{"compound": "beta-Si3N4", "system": "relaxed from P63", "method": "HSEsol", "theoretical smallest direct gap [eV]": 5.892, "experiment": "Si3N4 (cubic spinel, Fd-3m): band gap 4.8 eV (powder, soft X-ray absorption and emission spectroscopy)"}
{"compound": "Pb3Se2Te", "space_group": "P-3m1", "system": "(0001) biaxial strain, ε = -0.75%", "method": "MACE-MPA-0 (machine-learned potential)", "remark": "without LO-TO splitting", "highest zone-center phonon [cm⁻¹]": 168}